DFT results

- CeAuOS (Cmme): PBEsol average DOS within approximately ±0.2 eV of the Fermi level 1.734 states/eV per atom, spin polarization around the Fermi energy 77.55 %, maximum local spin moment 0.728 μB
- calcium cobalt fluoride (CaCoF5) (C2/m), -2% biaxial strain parallel to (001): PBEsol volume per atom 14.0 Å3/atom
- TiFeBC (P4/nmm): PBEsol+DMFT (remark: not the ground state) maximum long-time d-shell magnetic moment in the paramagnetic phase 0.757 μB, maximum equal-time d-shell moment 1.857 μB, quasiparticle mass renormalization 1.872
- Sr-Au-Zn-Ga compound SrAuZn2Ga (I4mm): rev-vdW-DF2 (remark: doubtful: it includes the strain energy of another functional's geometry) formation enthalpy -0.46 eV per atom
- CdInGaGeN4 (I-4), uniaxial [100] strain of -1%: PBEsol average electron effective mass 0.09 m_e
- Bi2InO4F (C2/m), -1.6% biaxial strain parallel to (001): PBEsol volume per atom 13.6 Å3/atom
- Sc3RuCoGa4 (P-6), -2.4% biaxial strain in the (0001) plane, other dimensions held: r2SCAN average DOS within approximately ±0.2 eV of the Fermi level 0.528 states/eV per atom, strain energy per atom 18.59 meV atom⁻¹, mean biaxial stress (tension positive) -7.717 GPa
- Cs2HfO3 (Cmce): HSE06 (remark: doubtful: it includes the strain energy of another functional's geometry) relative energy vs. the P21/c polymorph -18.86 meV atom⁻¹
- CaLiGe (P63/mmc): PBEsol formation enthalpy -0.47 eV per atom
- sodium titanium selenide (NaTiSe4) (P2_1/c), +3% biaxial strain parallel to (010): r2SCAN+D3(BJ) computed Eg (direct) 1.241 eV
- Mg-Sn-Al compound Mg6SnAl (P4/mmm), +0.5% biaxial strain parallel to (100): r2SCAN average DOS within approximately ±0.2 eV of the Fermi level 0.396 states/eV per atom, strain energy per atom 0.364 meV atom⁻¹, mean biaxial stress (tension positive) 0.510 GPa
- barium lanthanum ruthenium oxide (Ba2LaRuO6) (R-3), +3% [0001] uniaxial strain, lateral dimensions fixed: PBEsol+DMFT maximum long-time d-shell magnetic moment in the paramagnetic phase 2.400 μB, maximum equal-time d-shell moment 2.711 μB
- Cu2GaAlTe2Se2 (C2): mBEEF average electron effective mass 0.12 m_e
- manganese cobalt nitride (Mn2CoN) (P-6m2): r2SCAN (remark: doubtful: the run may have ended in a false, metastable or unconverged electronic or spin state) average DOS within approximately ±0.2 eV of the Fermi level 0.748 states/eV per atom, Fermi-surface average of vF 2.390 10⁵ m/s, spin polarization around the Fermi energy 16.84 %, maximum local spin moment 1.686 μB
- CdHg2S2Se (R3m): vdW-DF-cx lowest optical phonon frequency at Γ (imaginary shown as negative) 12.40 1/cm
- Ir-Cu compound IrCu11 (P-62m), -1.5% biaxial strain parallel to (11-20): r2SCAN average DOS within approximately ±0.4 eV of the Fermi level 0.398 states/eV per atom, strain energy per atom 4.206 meV atom⁻¹, mean biaxial stress (tension positive) -3.807 GPa
- Ti-Mn-Ir compound TiMnIr6 (P-6m2): r2SCAN formation enthalpy -0.46 eV per atom
- YAl2BP4 (Imm2): HSE06 computed energy band gap 0.00 eV
- Ag-Cu-In compound AgCuIn2 (P-6m2): BEEF-vdW average DOS within approximately ±0.2 eV of the Fermi level 0.367 states/eV per atom
- Fr2CuBr5 (P4/mmm): PBEsol computed energy band gap 0.00 eV
- MnNi7 (Cmmm): PBEsol average DOS within approximately ±0.2 eV of the Fermi level 1.397 states/eV per atom, spin polarization around the Fermi energy -45.35 %, maximum local spin moment 3.088 μB, MAE per atom (> 0 for easy axis) -0.012 meV atom⁻¹, magnetocrystalline anisotropy constant K (K > 0 for an easy axis) -0.183 MJ/m³, orbital magnetic moment of the most magnetic element 0.011 μB
- ZnTe (P6422), -1.2% biaxial strain in the (11-20) plane: r2SCAN computed energy band gap 0.98 eV; vs experiment: unstrained ZnTe (F-43m): band gap 2.26 eV (298 K)
- W2C (P-31m): rSCAN computed energy band gap 0.00 eV; vs experiment: W2C (orthorhombic, Pbcn): band gap 0 eV (metallic, no gap)
- C49 zirconium disilicide, uniaxial [100] strain of +2.25%: TPSS volume per atom 16.7 Å3/atom; vs experiment: unstrained ZrSi2 (Cmcm): volume 16.71 Å³/atom (diffraction)